{"compound": "silver zinc phosphate", "space_group": "I-4, No. 82", "system": "under biaxial strain of -1.6% in the (001) plane", "method": "PBEsol+U", "lowest optical-branch frequency at the BZ center (negative for an imaginary mode) [cm-1]": 74.43, "average high-frequency dielectric constant": 3.156, "direction-averaged n(0)": 1.777, "signed birefringence (nε − nω)": 0.002}
{"compound": "argutite (germanium oxide)", "method": "AM05", "lowest optical-branch frequency at the BZ center (negative for an imaginary mode) [cm-1]": 106.4}
{"compound": "LuPd2Sn", "space_group": "Fm-3m", "system": "+2.25% shear strain between [001] and [110]", "method": "r²SCAN", "lowest optical-branch frequency at the BZ center (negative for an imaginary mode) [cm-1]": 69.03, "electron-phonon mass enhancement parameter λ": 0.863, "electronic mean free path ℓ at 300 K [nm]": 4.140, "lab value": "unstrained LuPd2Sn (Fm-3m): electron–phonon coupling constant = 0.58 (polycrystal, by McMillan's formula, inverted McMillan formula from Tc and the Debye temperature)"}
{"compound": "WMo2", "space_group": "P-1, No. 2", "system": "under biaxial strain of +3% in the (010) plane", "method": "HSE", "lowest optical-branch frequency at the BZ center (negative for an imaginary mode) [cm-1]": 116.4}
{"compound": "Zr2MoAu", "space_group": "P4/mmm, No. 123", "system": "applied [100]–[001] shear of +0.75%", "method": "HSE", "lowest optical-branch frequency at the BZ center (negative for an imaginary mode) [cm-1]": 92.52}
{"compound": "Ba3Sb2O8", "space_group": "R-3m, No. 166", "system": "under biaxial strain of -2.4% in the (0001) plane", "method": "HSE", "lowest optical-branch frequency at the BZ center (negative for an imaginary mode) [cm-1]": -59.11}
{"compound": "Zr5Li", "space_group": "P4/mmm, No. 123", "method": "GGA-PBEsol", "lowest optical-branch frequency at the BZ center (negative for an imaginary mode) [cm-1]": 56.90, "phonon contribution to the basal-plane electrical resistivity at 300 K [μΩ·cm]": 62.71, "e-ph resistivity at 300 K (I ∥ c) [μΩ·cm]": 141.0, "electron-phonon mass enhancement parameter λ": 1.393, "electronic mean free path ℓ at 300 K [nm]": 1.890}
{"compound": "wolframite-type magnesium tungsten oxide", "system": "under biaxial strain of +2% in the (001) plane", "method": "GGA-PBEsol", "lowest optical-branch frequency at the BZ center (negative for an imaginary mode) [cm-1]": 90.32}